First-principles data

CsFeF6 (space group R-3m) by DFT-LDA => total magnetic moment per atom 0.38 μB/atom
CaCuPtSi2 (space group I-4m2), +2.4% biaxial strain in the (001) plane by rVV10 => calculated energy gap 0.00 eV
Al3AsSb2 (space group I-4m2) by GGA-PBEsol => bulk modulus K 59 GPa
KNaSr2Br6 (space group R3) by GGA-PBEsol => static relative permittivity 6.1
HfSn2GeO8 (space group C2/m) by PET-OMAD-S (machine-learned potential) => GH 98.59 GPa, E_VRH 254.3 GPa, Hill-averaged Poisson ratio 0.290, longitudinal acoustic velocity (polycrystalline average) 6.698 km/s, polycrystalline shear wave velocity 3.644 km/s, θD^el 536.3 K
GaAl3N4 (space group C2/m), at 8 GPa by HSE => calculated energy gap 4.89 eV [expt.: Al0.75Ga0.25N (alloy, wurtzite, P63mc): band gap = 5.25 eV (film, 300 K, deep-UV photoluminescence)]
La2Co2SnSi (space group P4mm) by GGA-PBEsol (remark: doubtful: it relaxed to a cell whose proportions differ from the given one's by over 8%) => elastic stiffness coefficient c13 44.29 GPa, elastic stiffness coefficient c33 90.86 GPa, elastic stiffness coefficient c44 15.82 GPa, max. atomic spin moment ms 0.516 μ_B, Hill-averaged Poisson ratio 0.311, longitudinal acoustic velocity (polycrystalline average) 3.859 km/s
SnSi4 (space group C2/m) by DFT-LDA (remark: doubtful: the gap is so narrow that the bands may be crossed or inverted) => calculated energy gap 0.05 eV
BaSn2O3 (space group C2/c) by vdW-DF2 => calculated Eg (direct) 1.823 eV
Ca3SnF2 (space group Cmcm), -0.8% biaxial strain in the (001) plane by r²SCAN => strain energy per atom 0.739 meV atom⁻¹, ⟨σ∥⟩ (tension positive) -0.656 GPa
Ga2SiTe (space group I-42d) by r2SCAN-L => volume 25.8 Å3/atom
NiAs-type ScTe, +1.5% uniaxial strain along [11-20] by DFT-LDA => density of states within about 0.2 eV of the Fermi energy 0.793 states/eV per atom, strain energy per atom 1.327 meV atom⁻¹, stress along the uniaxial loading direction (positive for tension) 1.070 GPa
TiHfZn4 (space group F-43m) by HSE => volume 15.9 Å3/atom
Mn2CoAl (space group F-43m) by GGA-PBEsol (remark: doubtful) => total magnetic moment per atom 0.50 μB/atom [expt.: saturation moment per atom = 0.4875 μB (polycrystal, 5 K, SQUID)]
CuPSe (space group Pnma), on the lattice of CuPS by HSE12s => calculated energy gap 0.00 eV
Fe2SiGe (space group P4/mmm) by GGA-PBEsol => bulk modulus K 233 GPa
K3H2Cl (space group P-3m1) by AFQMC => cohesive energy per atom 2.352 eV per atom
AuCoS2 (space group R-3m) by GGA-PBEsol => E_f -0.43 eV per atom
PdCu4Bi (space group F-43m) by PET-OMAD-S (machine-learned potential) => E_f 0.00 eV per atom
LuSF (space group Cmcm) by PET-MAD-S 1.6 (machine-learned potential) => volume 16.0 Å3/atom [expt.: LuSF (R-3m): volume = 18.72 Å³/atom (diffraction)]
Sn2MnTe4 (space group C2/m) by GGA-PBEsol => calculated energy gap 0.00 eV
Li2HfZn2In (space group I4/mmm) by HISS => volume 17.0 Å3/atom
Ba2ScO3 (space group Immm), +1.5% uniaxial strain along [001], other dimensions held by GGA-PBEsol => calculated energy gap 0.00 eV
Rb2K2BeAsP (space group R3m), -3% uniaxial strain along [11-20], other dimensions held by GGA-PBEsol => calculated energy gap 0.89 eV